Simulation summary

formula, symmetry, system, method, remark, result, measured
cubic Er3InO, Pm-3m, -, MACE-MPA-0 (machine-learned potential), -, volume 21.8 Å³/atom, -
tetragonal LiGaO2, I-42d, -, DD-RSH-CAM, -, computed band gap 7.16 eV, LiGaO2 (Pna21): band gap = 5.2 eV
B19 MoPt, -, -, EAM (force field), -, volume 16.0 Å³/atom, -
In4GeS3, I4/mmm, +1% uniaxial strain along [100], PET-OMat-S (machine-learned potential), -, "energy relative to the unstrained cell 0.587 meV/atom; uniaxial stress, positive in tension 0.812 GPa", -
monoclinic SnPtSe4, P2/m, -, r²SCAN, -, energy of formation -0.19 eV/atom, -
monoclinic Ti4Co7Ni, P2/m, -, PET-OMat-S (machine-learned potential), -, energy of formation -0.32 eV/atom, -
TlGaSSe, P63mc, -, HSE06+D3(BJ), -, volume 24.6 Å³/atom, -
orthorhombic In3GaSb4, Pmm2, -, HISS+SOC, -, computed smallest direct gap 0.308 eV, -
ZrRu2In, Fm-3m, -, PET-OMat-S (machine-learned potential), -, longitudinal speed of sound in a polycrystal 5.178 km/s; transverse speed of sound in a polycrystal 2.700 km/s; elastic Debye temperature 349.2 K, -
triclinic Ba7CaCd2, P1, -, HISS, -, computed band gap 0.00 eV, -
A15 V3Ir, -, -1.5% uniaxial strain along [001], SevenNet-0 (machine-learned potential), -, "energy relative to the unstrained cell 0.390 meV/atom; uniaxial stress, positive in tension -0.652 GPa", -
tetragonal GaAl2P2Sb, I-4m2, +2% biaxial strain in the (001) plane, r²SCAN, -, lowest optical phonon at the zone centre (negative if imaginary) 80.65 cm⁻¹; mean lattice thermal conductivity at 300 K 29.50 W/(m K); lattice thermal conductivity across the c axis at 300 K 34.91 W/(m K); mean lattice thermal conductivity at 300 K with a single isotope of each element 30.43 W/(m K), -
trigonal In2GaAl3N6, P31m, -, TASK, -, computed band gap 2.63 eV, -
MgPbSn2Te4, P2/m, "+4.5% biaxial strain in the (001) plane, other dimensions held", PET-MAD-S 1.6 (machine-learned potential), -, lowest optical phonon at the zone centre (negative if imaginary) -55.51 cm⁻¹, -
orthorhombic Cd4SSeTe2, Amm2, -, SCAN, -, hole mass (harmonic mean over directions) 0.199 m_e, -
tetragonal Ba2TlSbO6, I4/m, at 8 GPa, GGA-PBEsol, without LO-TO splitting, top optical phonon 735 cm-1, -
orthorhombic Sc3GaN4, Pmmm, +0.8% biaxial strain in the (010) plane, r²SCAN, -, lattice constant a 3.170 Å; lattice constant b 4.461 Å; lattice constant c 6.295 Å; density 4.861 g/cm³; mean distance to the nearest neighbour 2.212 Å; shortest distance from Sc to its first shell of neighbours 2.211 Å, -
monoclinic Na2MgZrSe4, P2/m, -, GGA-PBEsol, -, computed smallest direct gap 0.629 eV, -
cubic Ag3SO4F, P-43m, "-3% uniaxial strain along [110], other dimensions held", TM, -, computed band gap 0.63 eV, -
orthorhombic FeAs2, Pnnm, -, r²SCAN, -, lowest optical phonon at the zone centre (negative if imaginary) 134.8 cm⁻¹, -
trigonal Pt2SeS3, P-3m1, -, rev-vdW-DF2, -, computed band gap 0.17 eV, -
CsInBr2, C2/c, -, GGA-PBEsol, -, mean electron mass 0.58 m_e, -
tetragonal CdLa2N2, I4/mmm, -, PET-MAD-S 1.6 (machine-learned potential), doubtful: it relaxed to a cell whose proportions differ from the given one's by over 8%, volume 20.2 Å³/atom, -
CsK2PO4, I-42m, at 5 GPa, DD-RSH-CAM, -, computed band gap 8.78 eV, -
trigonal Tl2O, P-3m1, -, r2SCAN+rVV10, -, density 10.27 g/cm³; mean distance to the nearest neighbour 2.530 Å; lattice constant a 3.516 Å; lattice constant c 6.418 Å; mean distance from the Tl site to its 3 nearest neighbours 2.530 Å, "Tl2O (rhombohedral, R-3m): density = 10.36 g/cm³"
tetragonal Li2TlAlSe4, I-4, -1% biaxial strain in the (001) plane, MS2, -, "energy relative to the unstrained cell 0.640 meV/atom; mean in-plane stress, positive in tension -0.389 GPa", -
cubic SrCa3F8, Pm-3m, -, r²SCAN, -, highest zone-centre vibration of the computed cell 398.4 cm⁻¹; energy of mixing from CaF2 and SrF2 in the Fm-3m structure 13.06 meV/atom, -
Mg4Rh3Ir, R-3m, -, GGA-PBEsol, without LO-TO splitting, top optical phonon 327 cm-1, -
rhombohedral Ag3AuSe2, R-3m, -, r²SCAN, -, computed band gap 1.70 eV, "Ag3AuSe2 (I4132): band gap = 0.9 eV (powder, diffuse reflectance)"
TiPtSi, P63mc, -, HISS, -, density of states within about 0.2 eV of the Fermi level 0.242 states/eV per atom, -
rhombohedral Se4O9, R-3, -1% biaxial strain in the (0001) plane, r2SCAN+D3(BJ), -, strain normal to the (0001) plane 0.407 %, -
rhombohedral Sn2Ge2SSe3, R3m, +1.5% uniaxial strain along [11-20], TPSSh, -, computed band gap 0.47 eV, -